DFT results

Compound	Space group	System	Functional	Result	measured
KCr3S5	C2/m	-	PBE	heat of formation -0.85 eV/atom	-
ordered LiI0.25Cl0.75	I-42m	-	r2SCANh	calculated minimum direct band gap 6.07 eV; calculated density 2.34 g/cm3; E_hull (compound itself excluded from the hull) 24 meV/atom	-
CdMnS2	Pna21	-	r2SCAN	mean atomic volume 23.3 A^3/atom	-
SnMn4Cs2Te3	Amm2	-	r2SCAN+rVV10	mean atomic volume 31.5 A^3/atom	-
V2Sr3Ba4O11	I4/mmm	-	r2SCAN+U+rVV10	mean atomic volume 15.7 A^3/atom	-
Al3Os	P6_3/mmc	-	r2SCAN	mean atomic volume 15.4 A^3/atom	-
InVTi2	P4_2/mmc	-	PBE	magnetic moment per atom 0.00 μB per atom	-
TlGeCl3	P63	-	HSE06	calculated E_gap 4.08 eV	-
NiF3	R-3	transition: Curie	r2SCAN linear response, Monte Carlo	TC (linear response) 107 K	-
ZnVSiO4	Cmcm	-	r2SCAN+U	calculated density 4.63 g/cm3	-
In2Ni7Si8O26	P1	-	r2SCAN	mean atomic volume 10.2 A^3/atom	-
Cd3GaSb3	Pna21	-	r2SCAN+rVV10	mean atomic volume 29.2 A^3/atom	-
AlZn2Ni3	P-3m1	-	r2SCAN	magnetic moment per atom 0.00 μB per atom	-
ZnZr3N	Cmcm	-	r2SCAN	magnetic moment per atom 0.00 μB per atom	-
BeEu3ON2	P4/mmm	-	r2SCAN	shear modulus 54 GPa; tensile modulus 135 GPa	-
Th6Cs7Br6Cl25	R-3	-	r2SCAN+rVV10	heat of formation -2.44 eV/atom	-
IrTa3	Pm-3n	-	r2SCAN	calculated density 17.98 g/cm3; E_hull (compound itself excluded from the hull) -135 meV/atom; atomization energy per atom 8.29 eV/atom; density of states at the Fermi level 0.30 per eV per atom	-
SnMn3C	R-3m	-	PBE	largest atomic magnetic moment 1.54 Bohr magnetons; volume magnetization μ0M 0.00 T; magnitude of the spin polarisation of the Fermi-level density of states 0.0 %; ferromagnetic stabilization energy relative to the lowest competing magnetic order -28 meV per magnetic atom	SnMn3C (cubic antiperovskite, Pm-3m): ordered moment 2.4 μB (powder, for Mn, neutron diffraction); SnMn3C (perovskite, Pm-3m): saturation moment per atom 0.42 μB (ferromagnetic, per Mn atom)
Mo2BaKO6	F-43m	-	r2SCAN+U	mean atomic volume 13.1 A^3/atom	-
Cu2TiMg	I4/mmm	-	r2SCAN	heat of formation -0.07 eV/atom	-
SnBiCs5Te3	P1	-	HSE06	magnetic moment per atom 0.00 μB per atom	-
MnBaGe	Amm2	-	r2SCAN	calculated density 5.35 g/cm3; E_hull (compound itself excluded from the hull) 79 meV/atom; atomization energy per atom 3.51 eV/atom; density of states at the Fermi level 0.29 per eV per atom	-
BiCsS2	R-3m	-	r2SCAN+rVV10	calculated density 5.61 g/cm3; E_hull (compound itself excluded from the hull) -27 meV/atom; atomization energy per atom 3.29 eV/atom	-
Fe2TlCsSe4	Cm	-	r2SCAN+rVV10	calculated E_gap 1.10 eV	-